{"formula": "Ge6SSe5", "sg": "#12", "xc": "PET-OMat-S (machine-learned potential)", "volume [Å³ per atom]": 22.3}
{"formula": "Bi2Pb2Se5", "sg": "#164", "xc": "rev-vdW-DF2", "volume [Å³ per atom]": 29.1}
{"formula": "Pt3NiSi4", "sg": "Pm", "case": "+1% biaxial strain in the (001) plane", "xc": "PBEsol", "volume [Å³ per atom]": 14.3}
{"formula": "Sn2HgPb2Te5", "sg": "#99", "case": "-1% (001) biaxial strain", "xc": "PBEsol", "volume [Å³ per atom]": 29.9}
{"formula": "C5Si7", "sg": "P3m1", "case": "at 4.5 GPa", "xc": "PET-OMAD-S (machine-learned potential)", "volume [Å³ per atom]": 11.3}
{"formula": "ZnFe6Si", "sg": "#10", "case": "uniaxial strain ε = -1.6% along [100]", "xc": "PBE", "volume [Å³ per atom]": 11.7}
{"formula": "BiLa2", "sg": "#139", "case": "+0.75% (001) biaxial strain", "xc": "PBEsol", "volume [Å³ per atom]": 33.0}
{"formula": "In2LaN3", "sg": "#164", "case": "ordering with P3m1 symmetry, 17% of pairs unlike", "xc": "PET-OMAD-S (machine-learned potential)", "volume [Å³ per atom]": 14.3}
{"formula": "ordered Si0.5Sn0.5", "sg": "#15", "case": "-0.5% (001) biaxial strain", "xc": "PBE", "volume [Å³ per atom]": 27.3}
{"formula": "L12 Pt3Sc", "xc": "PBE", "volume [Å³ per atom]": 16.1, "observed": "volume = 15.45 Å³/atom (diffraction)"}
{"formula": "HoGd4Tl3", "sg": "I4/mcm", "xc": "PBE+U", "volume [Å³ per atom]": 30.0}
{"formula": "AlGa2Sb3", "sg": "#8", "xc": "PBEsol", "volume [Å³ per atom]": 28.8}
{"formula": "cristobalite SiO2", "sg": "#92", "xc": "non-SCC DFTB (tight binding)", "volume [Å³ per atom]": 13.5, "observed": "volume = 14.40 Å³/atom (338 K, diffraction)"}
{"formula": "ordered Hf0.5Zr0.5", "sg": "#65", "case": "at 4.5 GPa", "xc": "PET-OMAD-S (machine-learned potential)", "volume [Å³ per atom]": 20.7}
{"formula": "MoB2", "sg": "#194", "case": "+1.5% (11-20) biaxial strain", "xc": "PET-OMat-S (machine-learned potential)", "volume [Å³ per atom]": 9.7, "observed": "unstrained MoB2 (P6/mmm): volume = 8.14 Å³/atom (diffraction)"}
{"formula": "orthorhombic LaScO3", "sg": "Pnma", "case": "-1% biaxial strain in the (001) plane", "xc": "PET-OMat-S (machine-learned potential)", "volume [Å³ per atom]": 13.4, "observed": "unstrained LaScO3 (Pnma): volume = 13.31 Å³/atom (diffraction)"}